polar orthorhombic (Pca21) HfO₂ with Sc on 3.12% of the cation sites and Nb on 3.12% of the cation sites, zero stress, single Hf₃₀ScNbO₆₄ SQS, single domain, axis 1 ∥ long axis, axis 3 ∥ P (fluorite reference)
functional: LDA
remark: not checked against measurements
piezoelectric modulus e33: -1.45 C m⁻²
piezoelectric modulus e31: -1.33 C m⁻²
piezoelectric modulus e32: -1.38 C m⁻²
piezoelectric modulus e15: -0.18 C m⁻²
piezoelectric modulus e24: 0.72 C m⁻²

H-transfer step from adsorbed CH₃CH₂CHCH₂ to the Ru(10-15) surface, CH₃CH₂CHCH₂* → CH₃CHCHCH₂* + H*
functional: r²SCAN+rVV10//rev-vdW-DF2
remark: the same calculation in rev-vdW-DF2 missed its lab check
E_TS − E_IS, with the adsorbed reactant as initial state: 0.21 eV
energy of the activated complex relative to the reactant in the gas phase: -2.14 eV

N dangling bond (backed by three Ga) with added H near the interface of Al2O3 on GaN(0001), 1.3 Å inside GaN from interface 2, Al₂O₃/GaN on the (000-1) N face
functional: HSE06
remark: one site in one model; a lower structure may be missing; not checked against measurements
binding energy (positive if bound) relative to interstitial H 5.1 Å into the GaN (Fermi level at the VBM of GaN): 1.76 eV
binding energy (positive if bound) relative to interstitial H 5.1 Å into the GaN (Fermi level at mid-gap of GaN): 3.11 eV
binding energy (positive if bound) relative to interstitial H 5.1 Å into the GaN (Fermi level at the CBM of GaN): 2.42 eV

aqueous oxidation of the Si-C bond of Si(OH)3-CH3 (a cluster model of a low-k organosilicate) by peracetic acid, stepwise oxidative pathway, 1 M etchant, 3 added explicit waters
functional: ωB97M-V/SMD//B3LYP-D4
remark: this method missed its lab check
ΔG_RC relative to isolated reactants (T = 25 °C): 15.2 kJ mol⁻¹
relative Gibbs energy of TS1 (Si-O formation, 25 °C, separated reactants taken as zero): 99.2 kJ mol⁻¹
ΔG(separated reactants → intermediate adduct) at 25 °C: 91.5 kJ mol⁻¹
G_rel of the product complex (25 °C, reference: infinitely separated reactants): -322.5 kJ mol⁻¹

the gas-phase dissociative electron attachment e⁻ + AlMe2F → AlMe2 + F⁻
functional: r²SCAN-D4//ωB97X-D3(BJ)
remark: not checked against measurements
reaction threshold energy from thermochemistry at 0 K: 3.50 eV

gadolinium-doped zinc blende GaN, 50 at.% on the cation sublattice, fully relaxed, single Ga₂₄Gd₂₄N₄₈ SQS
functional: r2SCAN
remark: not checked against measurements
energy difference from the wurtzite phase, E − E_wurtzite: 124.0 meV per formula unit

gas-phase ion-pair formation e⁻ + TiCl(OMe) → TiCl⁺ + OCH3⁻ + e⁻
functional: PBE0-D3(BJ)//ωB97X-D3(BJ)
remark: not checked against measurements
reaction threshold energy from thermochemistry at 0 K: 10.31 eV

surface reaction AlClI_ads → AlI_ads + Cl_ads on RhAl(110), Al/Rh termination
functional: harmonic transition-state theory on RPBE//rev-vdW-DF2
remark: a lower path, on which other bonds change too, may exist
log10 of the reverse rate constant in s⁻¹ at 300 °C, per site at unit coverages: 9.1

β-ZrF4(100) with one added ZrF4 unit, reaction Zr(hfac)* + F* + Hhfac(g) → Zr(hfac)2* + HF(g) at the added Zr atom (originally bonded to 6 F), 1.54 nm² cell
functional: ωB97M-V//r²SCAN+rVV10
remark: not checked against measurements
reaction energy of the ligand's uptake: -0.48 eV

rutile-phase TiO₂ containing 2 La and 1 Mo in place of Ti atoms per 8 formula units, most stable ordering identified (P1), optimized at zero stress, undistorted rutile axes labeled so that a ≤ b
functional: PBEsol
remark: the same calculation in r2SCAN+rVV10 missed its lab check; the rutile cell is partly reconstructed; the cell is polar, so this may be a frozen ferroelectric's response; undoped rutile TiO2 comes out much too soft
soft-mode frequency along the a axis: 73 cm^-1
soft-mode frequency ω_s in the b direction: 74 cm^-1
frequency of the soft mode polarized along c: 267 cm^-1
fraction of the a-axis ionic permittivity due to the soft mode: 0.18
ratio of the soft-mode dielectric strength to the ionic permittivity along b: 0.25
c-axis soft-mode contribution normalized to the c-axis ionic dielectric constant: 0.09

a bilayer of H-WSTe (Te-W-S from the bottom) on WSe2 in AbA CaC stacking, sites lettered from the bottom, anions in capitals, strained to a common lattice
functional: r²SCAN+rVV10
remark: not checked against measurements
valence band maximum at the Γ point with respect to the top-surface vacuum level: -5.946 eV
layer 1 character of the valence-band maximum (bottom layer = 1): 2 %
layer 2 character of the valence-band maximum (bottom layer = 1): 98 %
CB edge position (K point) vs. top vacuum level: -5.124 eV
fraction of the CBM state localized on layer 1 from the bottom: 100 %
fraction of the CBM state localized on layer 2 from the bottom: 0.00 %

an O vacancy near the interface of nitrided SiO2 on the polar faces of 4H-SiC, 4.6 Å into the amorphous SiO2 from interface 1, the Si face, (0001), of 4H-SiC against nitrided SiO2, at a site bonded to 2 Si
functional: HSE06
remark: one site in one model; a metastable level; this method missed its lab check
ε(+2/+1) − E_VBM, 4H-SiC: 0.50 eV
ε(+2/+1) relative to the conduction band minimum of 4H-SiC, measured downward: 2.64 eV
(+2/+1) charge transition level above the a-SiO₂ VBM: 3.01 eV
E_c − E(+2/+1), amorphous SiO₂: 4.46 eV

CrB-type TaB
functional: RPBE
a: 3.3084 angstrom
cell length b: 8.7592 angstrom
length of lattice vector c: 3.1794 angstrom
lab value: a = 3.28, b = 8.67, c = 3.15 Å (polycrystal, X-ray diffraction, on the paper's own axes)

clean Ir(111) slab, etch step CHF3(g) → CHF2 (on 1 Ir) + F (on 1 Ir) (CHF3 breaking its C-F bond), in-plane supercell area: 1.02 nm2
functional: r²SCAN+rVV10
remark: a structure isn't fully relaxed
transition-state Bader charge of the reacting Ir atom: 0.27 e
transition-state Bader charge of the reacting C atom: 1.52 e
transition-state Bader charge of the reacting F atom: -0.61 e

gas-phase dissociation AlEt2Cl → AlEt2 + Cl
functional: ωB97M-V//ωB97X-D3(BJ)
remark: not checked against measurements
0 K bond dissociation energy: 5.37 eV

gaseous SbH2(OEt)
functional: PBE0-D3(BJ)
dipole moment: 0.95 D
ε_HOMO: -7.61 eV
calculated E_LUMO − E_HOMO: 6.52 eV
ZPE correction to the electronic energy: 219.2 kJ mol⁻¹
standard entropy S° at 298 K: 337 J/(mol K)
ω of the strongest IR band (harmonic): 1907 cm^-1

Ne–Ni pair (neutral atoms, isolated), most stable electronic state found, E = 0 for the dissociated atoms
functional: scalar-relativistic Hartree-Fock
remark: not checked against measurements
energy relative to the separated atoms at R = 0.15 Å: 9543.7 eV
energy relative to the separated atoms at R = 0.2 Å: 5416.9 eV
energy relative to the separated atoms at R = 0.25 Å: 3402.3 eV
energy relative to the separated atoms at R = 0.3 Å: 2301.8 eV
energy relative to the separated atoms at R = 0.35 Å: 1554.7 eV
energy relative to the separated atoms at R = 0.4 Å: 1063.4 eV

amorphous In-Ga-Zn oxide (In:Ga:Zn = 2:2:1), Ga atom (with a share of the trapped electrons; neighbours O at 1.85, 1.87 and 1.91 Å; nearest metal In at 2.69 Å; 5.87 Å from the defect) at interstitial H (charge -1; as a hydroxyl; nearest metals Zn at 2.5 Å, In at 2.6 Å, In at 2.6 Å, Zn at 2.9 Å and Ga at 3.0 Å)
functional: LAK ΔSCF on r²SCAN geometries
remark: not checked against measurements; a learned potential made the glass; metals trap two of the electrons, and in HSE06 such forms are almost never as stable as charge +1; includes a lasting rearrangement of the glass; without the cell's charged background, about 0.2 eV higher per unit of positive charge
Ga 2p binding energy relative to the average for gallium in the defect-free film: -0.86 eV

Al substituting for Co at the Σ5 (310)[001] symmetric tilt grain boundary in fluorite CoSi2, one solute atom per 0.89 nm²
functional: PBEsol
remark: not checked against measurements
E_seg at the most stable segregation site, relative to a substitutional site in bulk CoSi₂ (negative if bound): -2.19 eV

α-cristobalite SiO₂(101) with single silanols (one OH per surface Si) at 4.9 per nm², reaction O-H* + SiMe3(OMe) + H2O → O-SiMe3* + MeOH + H2O (first ligand exchange), 1.63 nm² simulation cell
functional: r²SCAN+rVV10
zero-point correction to E_a from the adsorbed state: 0.00 eV
zero-point vibrational energy (ZPVE) correction to the TS energy, relative to the separated reactants: 0.13 eV
zero-point correction to the co-adsorption energy of both molecules before reaction: 0.13 eV
zero-point vibrational energy (ZPVE) correction to the reaction energy between separated reactants and separated products: 0.02 eV

gas-phase reaction Ir(Me-amd)3 → Ir(Me-amd)2 + Me-amd, Me-amd: N,N'-dimethylacetamidinato
functional: r²SCAN-D4//PBE0-D3(BJ)
remark: not checked against measurements
DH_298 (bond dissociation enthalpy): 248.9 kJ mol⁻¹

bilayer-stepped, H-terminated 4H-SiC(0001), band of the bend of SiH bonded to three C (2 modes per cell) at the reacting site before the step H* + H* → H2(g) (at an atom of a step's edge and the lower terrace's nearest (C-H and Si-H); with very narrow terraces), slab model with a cell area of 2.6 nm²
functional: PBEsol
remark: less sure, as it couples to atoms that were held
intensity-weighted mean harmonic frequency: 758 cm^-1

Si₀.₅Ge₀.₅(100)(2×1) with one H at each end of every dimer, after taking up 0.8 × 10¹⁴ HCl/cm², recoil ejection of Cl from the surface, T = 0 K, cell area A = 1.22 nm², outward recoil ⊥ surface, outermost Cl bound to 1 surface Si
functional: r²SCAN molecular dynamics
remark: not checked against measurements
estimated outward translational energy of the desorbed Cl atom after a recoil of 4.99 eV: 0.15 eV
estimated outward translational energy of the desorbed Cl atom after a recoil of 6.113 eV: 1.48 eV

reaction Al(N(CH3)2)I* → Al(N(CH3)2)* + I* on Al-terminated θ-CuAl2(001)
functional: harmonic transition-state theory on optB88-vdW//rev-vdW-DF2
remark: the same calculation in rev-vdW-DF2 missed its lab check on barriers; the surface itself rearranges
log10 of the rate constant of the forward reaction in s⁻¹ at 200 °C: 6.2
log10 of the rate constant of the forward reaction in s⁻¹ at 300 °C: 7.3
log10 of the rate constant of the forward reaction in s⁻¹ at 400 °C: 8.0
log10 of the reverse rate constant in s⁻¹ at 300 °C, per site at unit coverages: 11.6